According to hybrid DFT (HSE06), a (11$\bar{2}$0) slab of AgAuPdLa (R3m, No. 160) (9.2 Å film) has a density of states within about 0.2 eV of the Fermi energy of 0.426 states/eV per atom.
According to r2SCAN+D3(BJ)+SOC, Ge substituting for Sn in In2SnS (I-42d) (1 in 8) (remark: doubtful: it includes the strain energy of another functional's geometry) has a substitution energy of -0.1 eV.
According to hybrid DFT (HSE06), Cu$_3$NiCo (R3m, No. 160) has a net magnetization of 0.6 Bohr magnetons per atom.
At the DFT (r2SCAN) level, Ga substituting for Al in Sr2AlO3H (I4mm) (1 in 9) shows a substitution energy of 3.0 eV.
At the DFT (PBEsol) level, the (11-20) surface of MnFe (P-6m2) (8.5 Å film) (remark: doubtful) shows a density of states within about 0.2 eV of the Fermi energy of 1.072 states/eV per atom, a spin polarization near the Fermi level of 0.50 % and a max. atomic spin moment m$_s$ of 2.973 μ_B.
At the MS-B86bl level, a (1 1 1) slab of CrV (Fd$\bar{3}$m, No. 227) (10.0 Å film) shows a density of states within about 0.2 eV of the Fermi energy of 1.131 states/eV per atom.
According to DFT (r2SCAN), a Hf-on-Ti substitution (Hf$_{Ti}$) (site 1 of 2) in MoNbTi$_6$C$_4$ (R3m, No. 160) (1 in 12) has a lattice parameter a of 6.113 Å, a c lattice constant of 14.87 Å, a doped-site bond distance d$_{avg}$, averaged over the 3 nearest neighbours of 2.250 Å and a change in cell volume per atom of 1.632 %.
At the r2SCAN+D3(BJ) level, CuAgIrBr6 (R3) shows a density of states within about 0.4 eV of the Fermi energy of 0.625 states/eV per atom, a spin polarization near the Fermi level of -40.41 %, a max. atomic spin moment m$_s$ of 0.387 μ_B and a ΔH$_{mix}$ relative to Ag$_2$IrBr$_6$ (R$\bar{3}$) and Cu$_2$IrBr$_6$ (R$\bar{3}$) of -0.100 meV atom⁻¹.
According to DFT (PBEsol), Au3Bi3In2 (Pmmm) has a lattice parameter a of 4.966 Å, a cell parameter along the b axis of 4.553 Å, a c lattice constant of 8.354 Å, a theoretical density of 12.72 g/cm3, a mean distance to the closest neighbouring atom of 3.022 Å and a mean interatomic distance between bismuth and its 12 nearest neighbouring atoms of 3.268 Å.
At the hybrid DFT (HSE06) level, the (10-10) surface of LaCu3Ge2 (P63/mmc) (10.6 Å film) shows a calculated bandgap of 0.0 eV.
According to HISS, a (1 1 0) slab of V$_3$SiC (Cmcm, No. 63) (5.8 Å film) has a work function φ of 3.5 eV.
According to hybrid DFT (HSE06), PbHfO$_3$ (lead hafnium oxide) (R$\bar{3}$, No. 148) has a calculated minimum direct band gap of 4.698 eV. Experiment gives PbHfO3 (perovskite, Pbam) a band gap of 3.4 eV (optical measurement).
At the HISS level, a (0 1 0) slab of AgYSrSTe$_2$ (Cmcm, No. 63) (14.3 Å film) (remark: doubtful: it includes the strain energy of another functional's geometry) shows a surface energy of 0.5 J/m2.
According to MS1, a (1 0 1) slab of OsRb$_2$O$_4$ (I$\bar{4}$2m, No. 121) (5.1 Å film) has an electron affinity of 2.0 eV.
At the BEEF-vdW level, the neutral Mo vacancy (V$_{Mo}$) in Ru$_9$MoNb$_2$ (P4/mmm, No. 123) (48-atom cell) shows a density of states within about 0.4 eV of the Fermi energy of 1.140 states/eV per atom.
At the hybrid DFT (HSE06) level, a vanadium-on-Cr substitution in CrN$_2$ (chromium dinitride) (P6$_3$/mmc, No. 194) (1 in 18) shows a substitution energy of -1.6 eV.
At the hybrid DFT (HSE06) level, Sn substituting for As in BaTaRuAs2 (I-4m2) (1 in 10) shows a density of states within about 0.4 eV of the Fermi energy of 0.345 states/eV per atom.
At the r2SCAN+SOC level, the neutral Zr self-interstitial (Zr$_{i}$) in In$_5$IrZr (P4/mmm, No. 123) (28-atom cell, from the pure elements) (remark: doubtful: it includes the strain energy of another functional's geometry) shows a defect formation enthalpy ΔH$_f$ of 1.2 eV.
According to DFT (PBEsol), a (1 1 0) slab of LaN$_2$ (Fm$\bar{3}$m, No. 225) (8.1 Å film) has a surface energy of -2.0 J/m2.
At the DFT (r2SCAN) level, the neutral K vacancy (V$_{K}$) (4-fold site) in NiK$_3$O$_2$ (P4$_1$2$_1$2, No. 92) (24-atom cell, from the pure elements) shows a defect formation enthalpy ΔH$_f$ of 0.9 eV.
At the DFT-LDA level, PtZr$_4$Si (P4/mcc, No. 124) shows a density of states within about 0.4 eV of the Fermi energy of 1.046 states/eV per atom.
According to HISS, Ta12AgIr14 (Fmm2) has a density of states within about 0.4 eV of the Fermi energy of 0.484 states/eV per atom.
At the r2SCAN+SOC level, the (11-20) surface of Y5N (R-3m) (6.9 Å film) shows a density of states within about 0.2 eV of the Fermi energy of 1.397 states/eV per atom.
At the r2SCAN+D4 level, a Cl-on-Te substitution (Cl$_{Te}$) (next to 1 Cd and 3 Hg) in Hg$_2$Cd$_3$SeTe$_4$ (R3m, No. 160) (1 in 16) (remark: doubtful: it includes the strain energy of another functional's geometry) shows a substitution energy of -0.2 eV.